Crystal & Symmetry & Case & Method & Average volume per atom [A^3/atom] & experiment \\
\hline
Ge₂CO₂ & I4̄m2 & (001) plane strained biaxially by -0.8% & LDA & 11.3 & - \\
Hf₂NbTi₅Si₈ & Pmm2 & - & MACE-MPA-0 (machine-learned potential) & 15.6 & - \\
Cu3Au-type Pt₃Zn & - & - & CHGNet 0.3.0 (machine-learned potential) & 15.2 & volume 14.75 Å³/atom (diffraction) \\
NbV2W3 & Cmmm & - & GGA-PBEsol & 15.2 & - \\
La5CrSn3 & P63/mcm & - & GGA-PBE & 31.5 & - \\
Au₁₀CdSn & C2 & - & SevenNet-l3i5 (machine-learned potential) & 18.8 & - \\
AlBN₂ & Amm2 & - & PBE+D3(BJ) & 11.6 & - \\
ordered SnS₁.₂₅Se₀.₇₅ & P3m1 & - & PBE+D3(BJ) & 23.6 & - \\
ordered HfS₀.₄Se₁.₆ & P3̄m1 & (0001) plane strained biaxially by -1.5% & PET-OMat-S+D3(BJ) (machine-learned potential) & 23.2 & - \\
willemite-II silicon nitride & I4̄3d & at 8 gigapascals & WC & 9.4 & Si3N4 (P63/m) at ambient pressure: volume 10.39 Å³/atom (150 K, diffraction) \\
tetragonal SRO & I4/mcm & (001) plane strained biaxially by -1% & MACE-MPA-0 (machine-learned potential) & 12.4 & unstrained SrRuO3 (Pnma): volume 12.08 Å³/atom (diffraction) \\
Hf₅Zr₂C₇ & C2/m & (100) plane strained biaxially by -1% & PET-OMAD-S (machine-learned potential) & 12.2 & - \\
Cs₃HoBr₆ & Fm3̄m & - & GGA-PBEsol & 44.8 & - \\
Cs2Ge2Cl3Br3 & P-4m2 & at 1.5 GPa & PET-OMAD-S (machine-learned potential) & 29.1 & - \\
Al₅BN₆ & R3 & (0001) plane strained biaxially by +1% & PET-OMAD-S (machine-learned potential) & 9.7 & - \\
GaAlPAs & P3m1 & -0.5% biaxial strain in the (0001) plane & GGA-PBEsol & 21.3 & - \\
In2Si2O7 & C2/m & +1.5% biaxial strain in the (100) plane & PBE+D3(BJ) & 12.5 & unstrained In2Si2O7 (C2/m): volume 11.89 Å³/atom (300 K, diffraction) \\
MgCdZn2Si2O8 & C2 & - & MACE-MPA-0 (machine-learned potential) & 12.5 & - \\
AuCu₂Cl₃ & P3m1 & - & LDA & 18.7 & - \\
Ta₂WRu & P4/mmm & - & GGA-PBE & 16.5 & - \\
ZrSi₅C₆ & P3m1 & - & WC & 11.4 & - \\
Zr₂CSn MAX phase & - & - & r²SCAN & 18.1 & - \\
La₂ZnGe₃Si₃ & Amm2 & - & revPBE & 22.1 & - \\
TiAg₃Al₈ & C222 & - & GGA-PBEsol & 17.5 & - \\
diplatinum silicide (Pt₂Si) & P6₃/mmc & - & GGA-PBE & 15.2 & Pt2Si (I4/mmm): volume 15.49 Å³/atom (diffraction) \\
ordered Sn₀.₄Ge₀.₆ & Cm & - & PET-MAD-S 1.6 (machine-learned potential) & 27.7 & - \\
Pt₄GeV & P6̄m2 & (0001) plane strained biaxially by -2.4% & MACE-MPA-0 (machine-learned potential) & 15.2 & - \\
ordered Mg₀.₂₅Zn₀.₇₅O & Pmm2 & at 20 gigapascals & GGA-PBEsol & 10.6 & - \\
WOS & Cmmm & - & GGA-PBEsol & 14.1 & - \\
Zr₄VC₅ & R3̄m & - & PET-MAD-S 1.6 (machine-learned potential) & 12.3 & - \\
ZrWTe8 & P422 & - & GGA-PBEsol & 28.9 & - \\
LiBiTi₂O₆ & P4/mmm & - & PET-OMAD-S (machine-learned potential) & 11.4 & - \\